First-principles data

1. VS2, sheet, +3% uniaxial strain in its plane, at right angles to a shortest lattice vector, other dimensions held: DFT (PBEsol) lowest optical-branch frequency at the BZ center (negative for an imaginary mode) 235.7 cm⁻¹
2. hexagonal ordered MnSe0.5Te0.5 (space group P-6m2): rev-vdW-DF2 largest local spin magnetic moment μ_spin 3.939 Bohr magnetons
3. TiSeTe, two-dimensional crystal: DFT (r2SCAN) (remark: doubtful) E_vac − EF 5.08 eV
4. monoclinic ordered Ta0.5Nb0.5N (space group Pc): DFT (PBEsol) formation energy per atom -1.34 eV per atom
5. hexagonal Li6NSb (space group P-6m2): WC density of states within about 0.2 eV of the Fermi energy 0.033 states/eV per atom
6. trigonal In2AlGa3N6 (space group P31m): DFT (r2SCAN) theoretical energy band gap 1.66 eV
7. CaCoO2 (space group P4/mmm): DFT (PBE) density of states within about 0.2 eV of the Fermi energy 0.768 states/eV per atom, mean Fermi speed 2.694 10⁵ m/s, DOS spin polarization near EF -74.56 %, largest local spin magnetic moment μ_spin 1.717 Bohr magnetons
8. cubic LuAgK2Cl6 (space group Fm-3m), at 2 GPa: DFT (PBE) unit cell dimension a 10.38 Å, volumetric mass density 3.405 g/cc, mean distance to the closest neighbouring atom 2.782 Å, d_min(K–first shell) 3.671 Å, longest K–X distance (X = first-shell neighbor) 3.671 Å, change in cell volume -6.404 %
9. TiTaNbN3 (space group Imm2), +3.6% biaxial strain in the (010) plane, other dimensions held: SevenNet-0 (machine-learned potential) total energy per atom referenced to zero strain 52.92 meV atom⁻¹, avg. in-plane stress (+ = tension) 20.09 GPa
10. trigonal ordered HgS0.5Se0.5 (space group P3m1), biaxially strained by -0.75% in the (0001) plane: PET-OMat-S (machine-learned potential) (remark: without LO-TO splitting) maximum zone-center phonon frequency (no LO-TO splitting) 226 cm⁻¹
11. monoclinic AgAuPt2 (space group P2/m), biaxially strained by -1.5% in the (001) plane: DFT (PBEsol) theoretical energy band gap 0.00 eV
12. AlSbO4 (space group P3221): PW91 (remark: doubtful: it includes the strain energy of another functional's geometry) formation energy per atom -1.92 eV per atom
13. titanium nitride, in the unit cell of VN: DFT (PBE) mean distance to the closest neighbouring atom 2.058 Å, ⟨d⟩ from the Ti site to its 6 NNs 2.058 Å
14. trigonal ordered Mg0.5Zn0.5O (space group P3m1): DFT-LDA lowest optical-branch frequency at the BZ center (negative for an imaginary mode) 127.5 cm⁻¹
15. cubic CoFe (space group Pm-3m), in the unit cell of TiCo: DFT (r2SCAN) total magnetic moment per atom 2.47 μB/atom [measured: unstrained CoFe (Pm-3m): saturation moment per atom 2.42 μB (ordered alloy)]
16. tetragonal Nb2HfSr3O9 (space group P4/mmm): DFT (PBEsol) density of states within about 0.4 eV of the Fermi energy 0.165 states/eV per atom
17. trigonal ordered Ga0.875Al0.125Sb (space group P3m1): DFT (PBEsol) formation energy per atom -0.11 eV per atom
18. orthorhombic WHfO5 (space group Pmc21): DFT (r2SCAN) theoretical energy band gap 2.57 eV
19. monoclinic ZrCe3O8 (space group C2/m): DFT-LDA theoretical direct band gap 1.986 eV
20. cubic PtZn (space group P213): PET-OMat-S (machine-learned potential) atomic volume 15.0 A^3/atom [measured: PtZn (P4/mmm): volume 14.40 Å³/atom (diffraction)]
21. tin disulfide, two-dimensional crystal, biaxial in-plane strain ε = +3%: DFT (r2SCAN) (remark: without LO-TO splitting) maximum zone-center phonon frequency (no LO-TO splitting) 340 cm⁻¹
22. rhombohedral GaBi2ScO6 (space group R3), uniaxial [0001] strain of -0.5%: DFT (PBEsol) total energy per atom referenced to zero strain 0.190 meV atom⁻¹, stress along the uniaxial loading direction (positive for tension) -0.661 GPa
23. CrMo2CN2 (space group Imm2): DFT (PBEsol) atomic volume 9.6 A^3/atom
24. rhombohedral ordered Mg0.75Zn0.25S (space group R-3m): DFT (PBEsol) atomic volume 17.0 A^3/atom
25. Zr3S5Te, two-dimensional crystal: HSEsol (remark: doubtful: the step to a band edge, which was taken from another method's bands, may not hold here) theoretical energy band gap 0.57 eV
26. orthorhombic Ta2ZrSi2Ge (space group Cmmm), at 15 GPa: DFT (PBE) density of states within about 0.2 eV of the Fermi energy 0.436 states/eV per atom
27. orthorhombic perovskite barium metaplumbate, uniaxial [100] strain of +0.5%: DFT (r2SCAN) unit cell dimension a 6.083 Å, lattice parameter b 8.538 Å, c 6.119 Å, volumetric mass density 8.204 g/cc, mean distance to the closest neighbouring atom 2.278 Å, d_min(Pb–first shell) 2.173 Å [measured: BaPbO3 (Imma): a = 6.007, b = 8.476, c = 6.063 Å (diffraction, on the paper's own axes); unstrained BaPbO3 (perovskite, Pm-3m): density 8.3 g/cm³]
28. monoclinic Nb2Ta3TiC3 (space group Cm), biaxially strained by +1% in the (001) plane: DFT (r2SCAN) unit cell dimension a 11.22 Å, lattice parameter b 3.155 Å, c 7.341 Å, volumetric mass density 10.73 g/cc, mean distance to the closest neighbouring atom 2.167 Å, d_min(Ta–first shell) 2.154 Å
29. 1T-germanium diselenide (space group P-3m1), in the unit cell of SnSe2: rev-vdW-DF2 mean Fermi speed 3.135 10⁵ m/s, elastic stiffness constant C11 54.70 GPa, elastic stiffness constant C12 18.60 GPa, elastic stiffness constant C13 8.28 GPa, elastic stiffness constant C33 -2.87 GPa, elastic stiffness constant C44 4.77 GPa
30. rhombohedral Zn2Mg5O7 (space group R-3m), uniaxial [11-20] strain of -1.5%: DFT (PBEsol) theoretical direct band gap 3.145 eV
31. orthorhombic Ti2CN (space group Cmmm), sheared by +1.5% between the [100] and [010] axes: MACE-MPA-0 (machine-learned potential) total energy per atom referenced to zero strain 1.481 meV atom⁻¹, shearing stress (τ) 3.219 GPa
32. tetragonal Ca6PBiCl6 (space group P4/mmm): PET-OMAD-S (machine-learned potential) formation energy per atom -1.93 eV per atom